First-principles data

manganese carbodiimide (MnCN2) (No. 187) by HSE → largest local spin magnetic moment μ_spin 4.507 μB
CuGeF6 (No. 148) by SevenNet-0 (machine-learned potential) → average volume per atom 12.5 Å^3/atom
Sn4ZnTe5 (No. 139) by PET-OMat-S (machine-learned potential) → bulk modulus B 38 GPa
WCo3 (Pm-3n), no spin by AM05 → density of states N(E) averaged over approximately EF ± 0.2 eV 2.245 states/eV per atom
TiNb2Mo4 (No. 160) by HSE → density of states N(E) averaged over approximately EF ± 0.2 eV 0.867 states/eV per atom
MoPt2 (No. 71), at 4 GPa by r²SCAN → density of states N(E) averaged over approximately EF ± 0.2 eV 0.580 states/eV per atom, Fermi-surface average of vF 5.641 10⁵ m/s
Be2F3I (No. 8) by rev-vdW-DF2 → average volume per atom 19.0 Å^3/atom
Ga3AlNP3 (No. 38) by GGA-PBEsol → polycrystalline shear modulus in the Voigt-Reuss-Hill approximation 55.56 GPa, Young's modulus E in the Hill approximation 140.2 GPa, Hill-averaged Poisson ratio 0.262, empirically estimated Vickers hardness 8.390 GPa, longitudinal sound speed in the polycrystalline material 6.507 km s⁻¹, S-wave velocity of the polycrystalline material 3.697 km s⁻¹
MnFe2Si3 (No. 65), on the lattice of MnFe2Ge3 by BEEF-vdW → density of states N(E) averaged over approximately EF ± 0.2 eV 0.627 states/eV per atom, near-EF spin polarization -53.58 %, largest local spin magnetic moment μ_spin 1.966 μB
C5H8NO3PS (No. 14), at 1.5 GPa by rVV10 (remark: without LO-TO splitting) → highest phonon wavenumber at q = 0 (without LO–TO splitting) 3140 cm⁻¹
RePd6Au2 (No. 12) by MACE-MPA-0 (machine-learned potential) → average volume per atom 15.8 Å^3/atom
barium hexafluoronickelate(IV) (BaNiF6) (No. 166), +3% biaxial strain in the (0001) plane by DFT-LDA → directional harmonic mean hole mass ⟨1/mh*⟩⁻¹ 5.234 m0, strain energy Es 10.06 meV per atom, mean in-plane normal stress in the tension-positive convention 3.886 GPa
MnFeCo3Ni3 (No. 99), +3.6% biaxial strain in the (001) plane by GGA-PBEsol → density of states N(E) averaged over approximately EF ± 0.2 eV 1.157 states/eV per atom, near-EF spin polarization -7.93 %, largest local spin magnetic moment μ_spin 2.734 μB, strain energy Es 18.53 meV per atom, mean in-plane normal stress in the tension-positive convention 7.308 GPa
yttrium disilicide (YSi2) (No. 191), +1% uniaxial strain along [0001] by SevenNet-l3i5 (machine-learned potential) → average volume per atom 19.4 Å^3/atom; vs experimental value: unstrained YSi2 (P6/mmm): volume = 17.71 Å³/atom (diffraction)
Hf2SnGeO8 (Cmmm) by WC → calculated direct gap Eg,dir 1.966 eV
Ge2S3H2 (R-3), +1.5% biaxial strain in the (0001) plane by r2SCAN+D3(BJ) → strain energy Es 0.368 meV per atom, mean in-plane normal stress in the tension-positive convention 0.260 GPa
infinite-layer CaCoO2 (No. 123), at 4 GPa by GGA-PBEsol (remark: doubtful) → density of states N(E) averaged over approximately EF ± 0.2 eV 0.750 states/eV per atom, Fermi-surface average of vF 2.764 10⁵ m/s
In6GaP7 (No. 146) by mBJ → calculated direct gap Eg,dir 1.684 eV
Co2Zn2AlSn (Amm2) by MACE-MPA-0 (machine-learned potential) → formation energy from the elements -0.14 eV per atom
hexagonal Al4SiC4, -3% biaxial strain in the (0001) plane by r²SCAN → calculated E_gap 1.35 eV; vs experimental value: unstrained Al4SiC4 (hexagonal wurtzite-type Al4SiC4, P63mc): band gap = 2.5 eV (phase modulated spectroscopic ellipsometry)
PtTi4Al5 (No. 83), +1.2% uniaxial strain along [001] by GGA-PBEsol → density of states N(E) averaged over approximately EF ± 0.2 eV 0.598 states/eV per atom, strain energy Es 0.362 meV per atom, uniaxial stress (tension positive) 0.774 GPa
C3H7NO2Se (No. 19) by r2SCAN+D3(BJ) → formation energy from the elements -0.45 eV per atom
Pb2Hf2ZrO8 (C2/m), at 5 GPa by r²SCAN → cell length a 11.90 Å, unit-cell edge length b 6.366 Å, c lattice constant 5.485 Å, ρ 8.451 g/cm3, average nearest-neighbor distance 2.104 Å, shortest O–X distance (X in the first shell) 2.027 Å
Ag2CdSnTe4 (I-42m), -1% uniaxial strain along [001] by M11 → photon energy at which the absorption coefficient reaches 10 μm⁻¹ 4.634 eV, R at 589 nm 16.42 %, real refractive index (589 nm) 2.363, absorption index k at 589 nm 0.000, real refractive index (193 nm) 2.484, absorption index k at 193 nm 0.851